| Crystal | Space group | System | Method | Remark | Result | experiment |
|---|---|---|---|---|---|---|
| ordered In0.6Al0.4P0.4As0.6 | R3m, rhombohedral | - | MACE-MPA-0 (machine-learned potential) | - | Hill shear modulus 26.67 GPa; aggregate Young's modulus Y (VRH) 70.51 GPa; elastic constant C11 112.2 GPa; elastic constant C12 48.46 GPa; elastic constant C13 38.21 GPa; elastic constant C33 119.3 GPa | - |
| La2FeAlO6 | P4/mmm | - | PET-OMat-S (machine-learned potential) | - | Hill shear modulus 108.9 GPa; aggregate Young's modulus Y (VRH) 254.4 GPa; elastic constant C11 253.9 GPa; elastic constant C12 65.19 GPa; elastic constant C13 60.63 GPa; elastic constant C33 270.5 GPa | - |
| AlMoC | P31m | - | PET-MAD-S 1.6 (machine-learned potential) | - | Hill shear modulus 101.7 GPa; aggregate Young's modulus Y (VRH) 261.1 GPa; elastic constant C11 348.6 GPa; elastic constant C12 81.49 GPa; elastic constant C13 150.4 GPa; elastic constant C33 362.9 GPa | - |
| Mg3Lu | Pm-3m | - | CHGNet 0.3.0 (machine-learned potential) | - | Hill shear modulus 14.34 GPa; aggregate Young's modulus Y (VRH) 38.99 GPa; elastic constant C11 55.54 GPa; elastic constant C12 41.43 GPa; elastic constant C44 22.99 GPa; polycrystalline Poisson's ratio ν (Hill average) 0.359 | - |
| ordered Sr0.5Ca0.5CrO2 | I4/mmm, tetragonal | - | SevenNet-0 (machine-learned potential) | not the ground state | Hill shear modulus 50.38 GPa; aggregate Young's modulus Y (VRH) 127.8 GPa; elastic constant C11 250.7 GPa; elastic constant C12 82.20 GPa; elastic constant C13 26.65 GPa; elastic constant C33 124.8 GPa | - |
| 2H delafossite copper aluminum oxide | - | - | GGA-PBEsol | - | Hill shear modulus 83.11 GPa; aggregate Young's modulus Y (VRH) 216.4 GPa; elastic constant C11 300.4 GPa; elastic constant C12 77.24 GPa; elastic constant C13 94.60 GPa | - |
| Co2PdSi6 | I4/mmm, tetragonal | - | SevenNet-0 (machine-learned potential) | - | Hill shear modulus 15.00 GPa; aggregate Young's modulus Y (VRH) 43.35 GPa; elastic constant C11 160.5 GPa; elastic constant C12 116.5 GPa; elastic constant C13 120.2 GPa; elastic constant C33 148.0 GPa | - |
| CoAl2 | P-3m1, trigonal | - | EAM (force field) | doubtful: it relaxed to a cell whose proportions differ from the given one's by over 8% | Hill shear modulus 43.68 GPa; aggregate Young's modulus Y (VRH) 113.4 GPa; elastic constant C11 156.1 GPa; elastic constant C12 64.94 GPa; elastic constant C13 57.63 GPa; elastic constant C33 168.8 GPa | - |
| Zr2AgNi | P4/mmm, tetragonal | - | EAM (force field) | doubtful: it relaxed to a cell whose proportions differ from the given one's by over 8% | Hill shear modulus 40.47 GPa; aggregate Young's modulus Y (VRH) 108.9 GPa; elastic constant C11 160.8 GPa; elastic constant C12 84.36 GPa; elastic constant C13 107.0 GPa; elastic constant C33 140.1 GPa | - |
| YHF2 | P4/mmm, tetragonal | - | GGA-PBE | - | Hill shear modulus 24.98 GPa; aggregate Young's modulus Y (VRH) 65.29 GPa; elastic constant C11 199.8 GPa; elastic constant C12 12.20 GPa; elastic constant C13 6.56 GPa | - |
| Mg2SbBr | R3m | - | PBE+D3(BJ) | doubtful | Hill shear modulus 5.68 GPa; aggregate Young's modulus Y (VRH) 15.78 GPa; elastic constant C11 51.70 GPa; elastic constant C12 38.11 GPa; elastic constant C13 13.43 GPa; elastic constant C33 20.34 GPa | - |
| Cu2ScGaO4 | P-3m1, trigonal | - | BLYP | - | Hill shear modulus 49.17 GPa; aggregate Young's modulus Y (VRH) 130.6 GPa; elastic constant C11 180.0 GPa; elastic constant C12 64.89 GPa; elastic constant C13 85.48 GPa | - |
| SnZnTe2 | R-3m, rhombohedral | - | MACE-MPA-0 (machine-learned potential) | - | Hill shear modulus 15.98 GPa; aggregate Young's modulus Y (VRH) 42.91 GPa; elastic constant C11 61.82 GPa; elastic constant C12 37.32 GPa; elastic constant C13 34.81 GPa; elastic constant C33 73.60 GPa | - |
| ordered Hf0.5Zr0.5Ge0.5Si0.5O4 | I-4, tetragonal | - | GGA-PBEsol | - | Hill shear modulus 98.20 GPa; aggregate Young's modulus Y (VRH) 258.8 GPa; elastic constant C11 422.6 GPa; elastic constant C12 191.4 GPa; elastic constant C13 147.0 GPa | - |
| cubic rubidium sulfide | - | - | GGA-PBE | - | Hill shear modulus 7.54 GPa; aggregate Young's modulus Y (VRH) 19.51 GPa; elastic constant C11 29.23 GPa; elastic constant C12 8.95 GPa; elastic constant C44 6.18 GPa | - |
| zinc tin nitride (ZnSnN2) | P-4m2, tetragonal | - | PET-OMat-S (machine-learned potential) | - | Hill shear modulus 68.20 GPa; aggregate Young's modulus Y (VRH) 174.8 GPa; elastic constant C11 258.4 GPa; elastic constant C12 49.16 GPa; elastic constant C13 103.3 GPa; elastic constant C33 173.6 GPa | - |
| Cr2SbCl | R-3m, rhombohedral | - | PET-OMat-S (machine-learned potential) | - | Hill shear modulus 7.07 GPa; aggregate Young's modulus Y (VRH) 20.17 GPa; elastic constant C11 55.49 GPa; elastic constant C12 41.58 GPa; elastic constant C13 39.09 GPa; elastic constant C33 62.19 GPa | - |
| nantokite (copper(I) chloride) | - | starting from the zincblende phase | RPBE | - | Hill shear modulus 10.60 GPa; aggregate Young's modulus Y (VRH) 29.11 GPa; relative energy vs. the wurtzite polymorph -1.35 meV/atom; polycrystalline Poisson's ratio ν (Hill average) 0.373; longitudinal sound speed in the polycrystalline material 3.694 km/s | shear modulus = 8.9 GPa, Young's modulus = 24.8 GPa, Poisson's ratio = 0.396 (zincblende, Hill average from single-crystal stiffnesses, ultrasonic pulse), longitudinal speed of sound = 3.512 km/s (zincblende, Hill average from single-crystal stiffnesses, ultrasonic pulse) |
| MgCuO3 | R-3, rhombohedral | - | SevenNet-0 (machine-learned potential) | - | Hill shear modulus 47.82 GPa; aggregate Young's modulus Y (VRH) 128.4 GPa; elastic constant C11 213.8 GPa; elastic constant C12 121.3 GPa; elastic constant C13 92.75 GPa; elastic constant C33 192.8 GPa | - |
| body-centered tetragonal zinc oxide | - | - | PBE+D3(BJ) | - | Hill shear modulus 31.26 GPa; aggregate Young's modulus Y (VRH) 86.53 GPa; energy relative to zinc blende 27.22 meV/atom | ZnO (P63mc): shear modulus = 45.6 GPa (ceramic, pore-free); ZnO (wurtzite, P63mc): Young's modulus = 124 GPa |
| C15 SrPd2 | Fd-3m | on the lattice of CaPd2 | PET-MAD-S 1.6 (machine-learned potential) | - | Hill shear modulus 39.41 GPa; aggregate Young's modulus Y (VRH) 106.1 GPa; elastic constant C11 152.5 GPa; elastic constant C12 96.84 GPa; elastic constant C44 49.77 GPa; polycrystalline Poisson's ratio ν (Hill average) 0.347 | - |
| nickel (Ni) | - | - | MEAM (force field) | - | Hill shear modulus 93.11 GPa; aggregate Young's modulus Y (VRH) 239.8 GPa; elastic constant C11 261.7 GPa; elastic constant C12 151.1 GPa; elastic constant C44 132.0 GPa | shear modulus = 80 GPa, Young's modulus = 207 GPa (fcc, average), C11 = 250 GPa (rounded values), C12 = 147.3 GPa (fcc), C44 = 125 GPa (cubic, single crystal, 298 K) |
| InAlO3 | Cm, monoclinic | - | SevenNet-l3i5+D3(BJ) (machine-learned potential) | - | Hill shear modulus 60.69 GPa; aggregate Young's modulus Y (VRH) 154.4 GPa; polycrystalline Poisson's ratio ν (Hill average) 0.273; longitudinal sound speed in the polycrystalline material 5.870 km/s; vt (polycrystal) 3.283 km/s; elastic-constant Debye temperature TD 486.4 K | - |
| VCr5Co4 | P4/mmm | - | PET-OMat-S (machine-learned potential) | - | Hill shear modulus 84.31 GPa; aggregate Young's modulus Y (VRH) 216.6 GPa; elastic constant C11 241.7 GPa; elastic constant C12 118.6 GPa; elastic constant C13 136.0 GPa; elastic constant C33 246.6 GPa | - |
| In5BN6 | Cm, monoclinic | - | SevenNet-l3i5 (machine-learned potential) | - | Hill shear modulus 57.42 GPa; aggregate Young's modulus Y (VRH) 150.9 GPa; polycrystalline Poisson's ratio ν (Hill average) 0.315; longitudinal sound speed in the polycrystalline material 5.655 km/s; vt (polycrystal) 2.942 km/s; elastic-constant Debye temperature TD 407.1 K | - |
| NaTiAs | P4/nmm, tetragonal | - | PET-OMat-S (machine-learned potential) | - | Hill shear modulus 20.15 GPa; aggregate Young's modulus Y (VRH) 51.89 GPa; elastic constant C11 68.08 GPa; elastic constant C12 33.40 GPa; elastic constant C13 26.08 GPa; elastic constant C33 61.32 GPa | - |
| LiPbBi | F-43m, cubic | - | MACE-MPA-0 (machine-learned potential) | - | Hill shear modulus 1.80 GPa; aggregate Young's modulus Y (VRH) 5.28 GPa; elastic constant C11 32.26 GPa; elastic constant C12 26.53 GPa; elastic constant C44 1.30 GPa; polycrystalline Poisson's ratio ν (Hill average) 0.469 | - |
| CuGaSeTe | I212121, orthorhombic | - | SevenNet-l3i5+D3(BJ) (machine-learned potential) | - | Hill shear modulus 21.40 GPa; aggregate Young's modulus Y (VRH) 57.66 GPa | - |
| cubic HfO2 | Fm-3m | - | PET-MAD-S 1.6 (machine-learned potential) | - | Hill shear modulus 117.1 GPa; aggregate Young's modulus Y (VRH) 306.8 GPa; elastic constant C11 581.3 GPa; elastic constant C12 112.2 GPa; elastic constant C44 70.64 GPa; polycrystalline Poisson's ratio ν (Hill average) 0.310 | HfO2 (P21/c): shear modulus = 109.2 GPa (powder, sonic resonance at room temperature); HfO2 (phase not stated): Young's modulus = 220 GPa, Poisson's ratio = 0.2 |
| scandium antimonide (ScSb) | Fm-3m, cubic | in the unit cell of ScBi | PET-OMat-S (machine-learned potential) | - | Hill shear modulus 28.00 GPa; aggregate Young's modulus Y (VRH) 70.69 GPa; elastic constant C11 104.8 GPa; elastic constant C12 21.94 GPa; elastic constant C44 21.43 GPa | - |
| Mn3CoPdNi | P4mm, tetragonal | - | PET-OMat-S (machine-learned potential) | - | Hill shear modulus 54.33 GPa; aggregate Young's modulus Y (VRH) 146.4 GPa; elastic constant C11 193.2 GPa; elastic constant C12 119.7 GPa; elastic constant C13 158.4 GPa; elastic constant C33 213.0 GPa | - |
| Lu2SbBi | R-3m, rhombohedral | - | MACE-MPA-0 (machine-learned potential) | - | Hill shear modulus 32.68 GPa; aggregate Young's modulus Y (VRH) 82.61 GPa; elastic constant C11 100.2 GPa; elastic constant C12 32.50 GPa; elastic constant C13 43.39 GPa; elastic constant C33 86.00 GPa | - |